{"formula": "rhombohedral Zr6CSn", "sg": "R-3, no. 148", "xc": "HSE06 hybrid DFT", "mean atomic volume [Å³/atom]": 21.0}
{"formula": "tetragonal MnFe4Co2Ni intermetallic", "sg": "I4/mmm, no. 139", "xc": "MACE-MPA-0 (machine-learned potential)", "mean atomic volume [Å³/atom]": 11.5}
{"formula": "tetragonal W8Pt intermetallic", "sg": "I4/mmm, no. 139", "case": "at 16 GPa", "xc": "GAM", "mean atomic volume [Å³/atom]": 15.2}
{"formula": "orthorhombic gold copper gallium telluride (AuCu2GaTe4)", "sg": "Fmm2, no. 42", "xc": "r2SCAN meta-GGA", "mean atomic volume [Å³/atom]": 27.3}
{"formula": "tetragonal tungsten silicide (W3Si2)", "sg": "P4/mbm, no. 127", "case": "+1% biaxial strain in the (001) plane", "xc": "r²SCAN+SOC", "mean atomic volume [Å³/atom]": 14.4}
{"formula": "tetragonal Hf2TiRu intermetallic", "sg": "P4/mmm, no. 123", "case": "-1.5% biaxial strain in the (001) plane", "xc": "OFR2", "mean atomic volume [Å³/atom]": 17.7}
{"formula": "trigonal copper niobium sulfide (Cu3Nb2S8)", "sg": "P-3m1, no. 164", "xc": "rVV10", "mean atomic volume [Å³/atom]": 22.5}
{"formula": "hexagonal Cu6CoNi intermetallic", "sg": "P-6m2, no. 187", "xc": "DFT (PBEsol)", "mean atomic volume [Å³/atom]": 11.1}
{"formula": "Sr2MgPd4Sb3", "sg": "P-4m2", "xc": "r2SCAN meta-GGA", "mean atomic volume [Å³/atom]": 22.8}
{"formula": "tetragonal FeHgC4N4S4", "sg": "I-4, no. 82", "xc": "r2SCAN meta-GGA", "mean atomic volume [Å³/atom]": 19.9}
{"formula": "tetragonal CO2", "sg": "P42/mnm, no. 136", "case": "started as P41212", "observed": "CO2 (Pa-3): volume = 14.82 Å³/atom (150 K, diffraction)", "xc": "r²SCAN+rVV10", "remark": "doubtful", "mean atomic volume [Å³/atom]": 13.5}
{"formula": "tetragonal Mg3Y4Ag intermetallic", "sg": "P4/mmm, no. 123", "xc": "PET-MAD-S 1.6 (machine-learned potential)", "mean atomic volume [Å³/atom]": 26.7}